Calculated properties

Q: What does PBEsol give for YSiH (Cmcm)?
A: The electrical resistivity at 300 K is 16.2 μΩ·cm.

Task: estimate the r2SCAN result for LuCuSi (P-6m2).
Answer: electrical resistivity at 300 K 29.6 μΩ·cm

Q: What does PBEsol give for AcAl2Si2 (P-3m1)?
A: The electrical resistivity at 300 K is 18.2 μΩ·cm.

Q: What does PBEsol give for ScPt5Al2 (I4/mmm, No. 139)?
A: The electrical resistivity at 300 K is 12.0 μΩ·cm.

Q: What does r2SCAN give for ThCoC2 (Amm2, No. 38)?
A: The electrical resistivity at 300 K is 75.5 μΩ·cm.

Task: estimate the PBEsol result for AgAu (P4/nmm).
Answer: electrical resistivity at 300 K 2.4 μΩ·cm

Q: What does r2SCAN give for LaYCF (P-3m1, No. 164)?
A: The electrical resistivity at 300 K is 201.3 μΩ·cm.

Task: estimate the PBEsol result for Ca4PdCd3 (P4/mmm).
Answer: electrical resistivity at 300 K 14.1 μΩ·cm

Q: What does PBEsol give for SrThAu2Ge2 (P-3m1, No. 164)?
A: The electrical resistivity at 300 K is 69.5 μΩ·cm.

Q: What does r2SCAN give for NbSiAs (P4/nmm, No. 129)?
A: The electrical resistivity at 300 K is 41.0 μΩ·cm.
In the lab, it shows a resistivity of 410 μΩ cm (300 K).

Task: estimate the PBEsol result for LuNiZnIn4 (P4/mmm, No. 123).
Answer: electrical resistivity at 300 K 12.3 μΩ·cm

Q: What does PBEsol give for AuCdSn (F-43m, No. 216)?
A: The electrical resistivity at 300 K is 8.1 μΩ·cm.

Task: estimate the PBEsol result for TiPd3 (I4/mmm, No. 139).
Answer: electrical resistivity at 300 K 11.2 μΩ·cm

Task: estimate the r2SCAN result for CaPd2Au (P4/mmm, No. 123).
Answer: electrical resistivity at 300 K 6.2 μΩ·cm

Q: What does r2SCAN give for fluorite-type PtGa2 (Fm-3m, No. 225)?
A: The electrical resistivity at 300 K is 10.9 μΩ·cm.
In experiments on it, the resistivity is 19.05 μΩ cm (single crystal, 293 K, four-probe).

Q: What does PBEsol give for Pd4AgCdP (P4/mmm, No. 123)?
A: The electrical resistivity at 300 K is 11.3 μΩ·cm.

Task: estimate the r2SCAN result for SrPdSi (P213, No. 198).
Answer: electrical resistivity at 300 K 29.0 μΩ·cm

Q: What does r2SCAN give for BaInSn (P-6m2, No. 187)?
A: The electrical resistivity at 300 K is 106.7 μΩ·cm.

Task: estimate the PBEsol result for CuSe (P63mc, No. 186).
Answer: electrical resistivity at 300 K 24.3 μΩ·cm

Task: estimate the PBEsol result for ScAuGe (P63mc).
Answer: electrical resistivity at 300 K 52.8 μΩ·cm
In experiments on it, the resistivity is 60 μΩ cm (polycrystal, 300 K).

Task: estimate the r2SCAN result for Li2Pt2H3 (Pmmm, No. 47).
Answer: electrical resistivity at 300 K 3.5 μΩ·cm

Q: What does r2SCAN give for Y3NiGa5 (P-62m, No. 189)?
A: The electrical resistivity at 300 K is 37.8 μΩ·cm.

Q: What does r2SCAN give for LiPtH2 (P4/mmm)?
A: The electrical resistivity at 300 K is 4.0 μΩ·cm.

Task: estimate the r2SCAN result for NiCu2Zn (P4/mmm, No. 123).
Answer: electrical resistivity at 300 K 4.0 μΩ·cm